- Pb9(ClO4)2F16 (R-3): r²SCAN+rVV10 density 6.90 g/cm³, energy above competing phases 43 meV/atom, cohesive energy 3.82 eV/atom
- HfVO4 (No. 65): r²SCAN bulk modulus 242 GPa
- zirconium sulfate (No. 62), temperature: 300: Boltzmann equation in the hybrid HSE06 mean lattice thermal conductivity at 300 K by the Boltzmann equation in HSE06 1.32 W/(m K), lattice thermal conductivity in its worst direction at 300 K by the Boltzmann equation in HSE06 1.13 W/(m K), ratio of the best direction's lattice thermal conductivity to the worst's at 300 K by the Boltzmann equation in HSE06 1.39, mean width of the phonons, as a share of their frequency, at 300 K by the Boltzmann equation in HSE06 6.67 %, share of the lattice thermal conductivity that is tunnelling between modes at 300 K by the Boltzmann equation in HSE06 46.03 %
- InSbTe3 (No. 160), temperature: 300, bands: hse06, doping: 19: Boltzmann transport at a constant relaxation time (r²SCAN's bands fitted to HSE06's, with spin-orbit coupling) Seebeck coefficient with 10¹⁹ electrons per cm³ at 300 K from the bands alone -267 μV/K, conductivity mass with 10¹⁹ electrons per cm³ at 300 K 0.22 mₑ, complexity factor with 10¹⁹ electrons per cm³ at 300 K 7.5, peak power factor with electrons at 300 K for 10 fs 18.7 μW/(cm K²), peak power factor with electrons at 300 K for 10 fs along the best axis 18.9 μW/(cm K²), ratio of the best axis's peak power factor with electrons at 300 K to the worst axis's at that doping 1.0
- gamma-orthorhombic boron: HSE06 theoretical least direct gap 2.39 eV [observed: band gap 2.1 eV (near-infrared and optical absorption edge)]
- Fe3Ni13 (No. 123): r²SCAN energy of formation -0.09 eV per atom
- fresnoite-type Rb2V3O8: r²SCAN+U density 3.38 g/cm³, energy above competing phases -25 meV/atom
- CuZn2GaS4 (I-42m), temperature: 300, mass of: Ga, mass: 27.0: Boltzmann equation in r²SCAN, with Ga's mass set to 27 share of the lattice thermal conductivity that is tunnelling between modes at 300 K by the Boltzmann equation in r2SCAN, with one element's mass changed 1.16 %, share of the heat-carrying phonons' scattering that is by four-phonon collisions at 300 K by the Boltzmann equation in r2SCAN, with one element's mass changed 13.5 %, free path beyond which half of the heat is carried at 300 K by the Boltzmann equation in r2SCAN, with one element's mass changed 296.9 nm, lattice thermal conductivity along a at 300 K by the Boltzmann equation in r2SCAN, with one element's mass changed 12.77 W/(m K), lattice thermal conductivity along b at 300 K by the Boltzmann equation in r2SCAN, with one element's mass changed 12.77 W/(m K), lattice thermal conductivity along c at 300 K by the Boltzmann equation in r2SCAN, with one element's mass changed 13.48 W/(m K)
- MgGa2SnAs4 (I-42m): r²SCAN+rVV10 shear modulus 33 GPa, Young's modulus 84 GPa
- Rb3YF6 (No. 14): r²SCAN0 theoretical least direct gap 9.75 eV, density 3.70 g/cm³, energy above competing phases 9 meV/atom
- Lu3Se2S2 (No. 12), (101) surface: r²SCAN+rVV10 work function 3.24 eV
- Mn3OF5 (No. 12): r²SCAN+U shear modulus 35 GPa, Young's modulus 93 GPa
- K2Mg3SiP4 (C222): Boltzmann equation in r²SCAN share of the lattice thermal conductivity that is tunnelling between modes at 300 K by the Boltzmann equation in r2SCAN 10.72 %, ratio of the best direction's lattice thermal conductivity to the worst's at 300 K by the Boltzmann equation in r2SCAN 3.08, lattice thermal conductivity in its worst direction at 300 K by the Boltzmann equation in r2SCAN 0.81 W/(m K), mean width of the phonons, as a share of their frequency, at 300 K by the Boltzmann equation in r2SCAN 2.41 %, mean lattice thermal conductivity at 300 K by the Boltzmann equation in r2SCAN 1.94 W/(m K)
- orthorhombic RbBF4 (Pnma): HSE06 (remark: without LO-TO splitting) top optical phonon 1180 cm⁻¹
- Y6WO12 (No. 148), (21-31) surface: r²SCAN surface energy 1.04 J/m²
- antifluorite distrontium silicide: HSE06 theoretical band gap 0.77 eV